r2SCAN-L predicts that KCl (muriate of potash) has a formation energy per atom of -2.17 eV per atom. Measurements on it find a formation enthalpy of -435.9 kJ/mol (sylvite, 298 K).
BEEF-vdW gives L10 HgPt an a-axis lattice constant of 3.065 Å and a c of 3.979 Å. Experimentally, it has a = 2.971, c = 3.825 Å (diffraction).
revTPSS predicts that rock-salt ZrC [Fm-3m] has an a-axis lattice constant of 4.697 Å. When ZrC (Fm-3m) is measured, a = 4.683 Å (NaCl type, 296 K).
revPBE gives spinel manganese thiochromite [Fd-3m] a net spin moment of 0.86 Bohr magnetons per atom. Experimentally, MnCr2S4 (Fd-3m) has a net moment of 0.176 μB/atom (roughly, in a non-collinear structure of the Yafet–Kittel type, at 1.8 K, by SQUID magnetometry, on a single crystal).
HSEsol gives VMoO5 (vanadyl molybdate) [P4/n] an a-axis lattice constant of 6.588 Å and a c of 4.349 Å. As measured, it has a = 6.608, c = 4.265 Å.
HSE06+D3 gives BaFe2Se3 (barium iron selenide) [Pnma] a calculated electronic band gap of 1.97 eV. Experiment gives BaFe2Se3 (Pnma) a band gap of 0.25 eV (single crystal, 300 K, optical conductivity onset from reflectivity).
DFT (PBE) predicts that PrPt [Pnma] has a volume per atom of 24.9 Å3/atom.
DFT (PBEsol) gives α-SnSe [Pnma] an ε(0) of 57.3. In the lab, it shows a static permittivity of 45 (orthorhombic, distorted NaCl).
r2SCAN+D3 predicts that TbPO4 [I41/amd] has an a-axis lattice constant of 6.901 Å and a c of 6.034 Å. Measurements on it find a = 6.941, c = 6.07 Å (diffraction).
vdW-DF-cx gives NaInO2 (sodium indate) [R-3m] a formation energy per atom of -1.74 eV per atom.
RPBE predicts that cubic zirconium(IV) oxide has a Γ-point TO mode frequency of 197 cm^-1. Experiment gives ZrO2 (Fm-3m) a zone-centre TO phonon of 354 cm⁻¹ (fluorite).
HLE17 gives CsInTe2 [C2/c] (on the r2SCAN+rVV10 structure) a calculated smallest valence-to-conduction band separation at the same k-point of 1.87 eV.
revTPSS predicts that intermetallic CaZn2 [Imma] has a formation energy per atom of -0.23 eV per atom. In the lab, it shows a formation enthalpy of -22.5 kcal/mol (298 K).
BEEF-vdW gives CsCu2I3 [Cmcm] a formation energy per atom of -0.66 eV per atom.
MS2 gives CoPt3 [Pm-3m] an elastic constant C33 of 368 GPa, an elastic constant C44 of 134 GPa and an elastic constant C66 of 134 GPa. As measured, it has a C44 of 102 GPa (L12 ordered (Cu3Au type), single crystal, 300 K, inelastic neutron scattering).
B3LYP gives Cs2ZnSn3Se8 [P212121] (remark: it relaxed far from the starting structure) a calculated electronic band gap of 2.58 eV. As measured, it has a band gap of 2.12 eV (orthorhombic).